Calculated properties

MACE-MPA-0 (machine-learned potential) predicts that the (10-10) surface of Y3Pt2AgIn3 (P-62m) (6.7 Å film) has an E_surf of 1.15 J m⁻².
HSE predicts that a Pb3O4(100) slab (Pbam, #55) (d_slab = 17.0 Å) has a theoretical E_g of 2.21 eV. When bulk Pb3O4 (red lead, P42/mbc) is measured, the band gap is 2.14 eV.
AM05 gives Ni4Mo (I4/m, #87) an electronic DOS in a window of about ±0.2 eV centered on the Fermi energy of 1.032 states/eV per atom.
r²SCAN predicts that a CuRh3(100) slab (I4/mmm, #139) (d_slab = 7.5 Å) has an average nearest-neighbour interatomic distance of 2.601 Å, an extent of the slab's atomic coordinates along the surface normal of 5.623 Å and a minimum atomic pair distance r_min of 2.591 Å.
SevenNet-l3i5 (machine-learned potential) predicts that the (001) surface of Ba2AgO4 (I4/mmm) (19.3 Å film) has an E_surf of 0.34 J m⁻².
r²SCAN predicts that Sn substituting for Si (site 6 of 6) in Si2CGe (Pmm2) (1 in 24) has a substitutional energy of 1.40 eV.
mBEEF predicts that a 2D form of ZrBrCl (P2_1/m, #11) (1L nanosheet) (remark: doubtful) has a conduction-band effective mass of 0.63 m_e.
GGA-PBEsol predicts that a (100)-cut slab of MnScSi (approximately 8 Å thick, indexed in the unit cell of the ordered structure) has a vacuum work function of 3.94 eV.
r²SCAN predicts that the (010) surface of RhNi3Si2 (Pmc21) (13.8 Å film) has a vacuum work function of 4.64 eV.
GLLB-SC gives HfS2 (C2/m) a theoretical E_g of 2.08 eV. In experiments on HfS2 (C6), the band gap is 1.96 eV (indirect).
GGA-PBEsol predicts that BeLiN (P2_1/c, #14) has a volume per atom of 8.4 Å³/atom. When it is measured, the volume is 8.58 Å³/atom (diffraction).
optB88-vdW gives a Si-on-Ga substitution (SiGa) in Ga2Pd5YLa (P4/mmm, #123) (1 out of 8) an electronic DOS in a window of about ±0.4 eV centered on the Fermi energy of 0.498 states/eV per atom.
HSE gives Li2Al2SeS3 (C2) a theoretical E_g of 4.38 eV.
WC gives a CuAg3(10-10) slab (P6_3/mmc, #194) (d_slab = 9.7 Å) a theoretical E_g of 0.00 eV.
GGA-PBEsol gives Fe4VSc (F-43m, #216) (remark: doubtful) an electronic DOS in a window of about ±0.4 eV centered on the Fermi energy of 1.177 states/eV per atom, a near-E_F spin polarization of -17.48 % and a maximum atom-resolved spin moment of 1.671 Bohr magnetons.
HSE06+D3(BJ) gives Ti2VSe6 (C2/m) (remark: doubtful: it includes the strain energy of another functional's geometry) a heat of formation of -1.09 eV per atom.
r²SCAN+SOC gives the (11-20) surface of Mg4PtPdGe2 (P-6m2) (6.6 Å film) a theoretical E_g of 0.00 eV.
GGA-PBEsol predicts that a Zr-on-Sc substitution (ZrSc) in Cr4TaSc (F-43m, #216) (1 out of 4) has an electronic DOS in a window of about ±0.4 eV centered on the Fermi energy of 0.654 states/eV per atom.
rev-vdW-DF2 predicts that a 2D form of MoTaS2Se2 (P2/m, #10) (thickness of 3 layers) has an electronic DOS in a window of about ±0.2 eV centered on the Fermi energy of 0.575 states/eV per atom.
r²SCAN gives neutral antisite Te on the Se sublattice (TeSe) (site 4 of 9) in Pt4HfSe9Te (P3m1, #156) (supercell size: 45 atoms, reference: pure elements) (remark: doubtful: it includes the strain energy of another functional's geometry) a defect formation energy of 0.22 eV.
r²SCAN gives Ge2Si5C (P3m1, #156) an a of 3.715 Å and a cell length c of 12.29 Å.
r²SCAN+SOC predicts that neutral antisite Nb on the Ta sublattice (NbTa) in Nb7TaN4 (P3m1, #156) (supercell size: 48 atoms, reference: pure elements) (remark: doubtful: it includes the strain energy of another functional's geometry) has a defect formation energy of -0.04 eV.
HSE gives a Si-on-P substitution (SiP) (site 1 of 6) in Ga3In4P6As (R3m, #160) (1 out of 18) (remark: doubtful: it includes the strain energy of another functional's geometry) a substitutional energy of 1.81 eV.
HSE gives a Pb2SeTe(101) slab (P4/nmm, #129) (d_slab = 8.4 Å) an EA of 3.68 eV.
GGA-PBEsol gives GaNiPdTi (F-43m, #216) a B_0 of 183 GPa.
MACE-MPA-0 (machine-learned potential) gives Ti5Hf4Ni9 (P31m, #157) a heat of formation of -0.39 eV per atom.
HSE predicts that neutral interstitial In (In_i) in GaIn3P4 (I-42m, #121) (32-atom host supercell) has a theoretical largest gap near E_F of 0.933 eV and a theoretical occupied-unoccupied gap of 0.000 eV. As measured, In0.75Ga0.25P (P63mc) has a band gap of 1.6 eV (nanostructure, 10 K, photoluminescence assigned to band-to-band emission).
HSE predicts that YMg6Ca (P4/mmm, #123) has an electronic DOS in a window of about ±0.4 eV centered on the Fermi energy of 0.561 states/eV per atom.
SOGGA predicts that ZrNi6Ge6 (P-31m) has an electronic DOS in a window of about ±0.4 eV centered on the Fermi energy of 0.627 states/eV per atom.
r²SCAN+D3(BJ)+SOC gives the (110) surface of Mg2YAg (F-43m) (12.4 Å film) a vacuum work function of 3.50 eV.
GGA-PBEsol predicts that Ga2Au2ScY (P-3m1, #164) (remark: without LO-TO splitting) has a highest phonon wavenumber at q = 0 (without LO–TO splitting) of 226 cm⁻¹.
GGA-PBEsol gives the (100) surface of Fe7Ni3 (C2/m) (18.8 Å film) an average nearest-neighbour interatomic distance of 2.437 Å, an extent of the slab's atomic coordinates along the surface normal of 17.58 Å and a minimum atomic pair distance r_min of 2.409 Å.